DFT results

Crystal; Symmetry; System; Method; Result; experiment
CoPt2Ni3; C2/m; -; EAM (force field); lowest optical phonon at the zone centre (negative if imaginary) 72.09 cm⁻¹; -
CsKCd2Cl6; Fm-3m; -; revPBE+D3(BJ); mean electron mass 0.24 electron masses; -
potassium tetrachloridoferrate(III); P2_1/c, monoclinic; neutral V_Cl (site 2 of 4), 24-atom cell; LDA; "net spin moment of the cell 19 μB; largest spin moment on one atom 3.754 μB"; -
(001) Sc3Al2N5 surface; Immm, orthorhombic; 22.8 Å film; PBE; electron affinity 2.58 eV; -
Cu2Ag4GaSn; Amm2, orthorhombic; -; r²SCAN+rVV10; volume 16.1 Å³ per atom; -
(111) Cs2GeI6 surface; Fm-3m, cubic; 6.5 Å film; HSE06+D3(BJ); computed smallest direct gap 0.631 eV; -
(100) Ni2GeSi surface; P2_1, monoclinic; 13.7 Å film; PBEsol; "mean distance to the nearest neighbour 2.339 Å; distance between the film's outermost nuclei 12.60 Å; shortest distance between two atoms 2.240 Å"; -
VCoSi; I-4m2, tetragonal; neutral v_Co, under -1% of biaxial strain in the (001) plane (on the ordered crystal's own axes), 24-atom cell, from the pure elements; PBEsol; defect formation energy 3.11 eV; -
trisodium antimonate; P2/c, monoclinic; N_O (5-fold site), 12.5% N; LAK; "computed widest gap near the Fermi level 1.715 eV; computed gap between filled and empty levels 1.715 eV"; -
Pb4C3Ge; P-43m, cubic; -; PBEsol; density of states within about 0.4 eV of the Fermi level 0.229 states/eV per atom; -
rock-salt rubidium bromide; Fm-3m, cubic; -; PBEsol; volume 40.0 Å³ per atom; volume = 40.65 Å³/atom (diffraction)
BiSb3Te6; P1, triclinic; I_Te (site 3 of 6), 1 in 18; PET-OMat-S+D3(BJ) (machine-learned potential); substitution energy -0.42 eV; -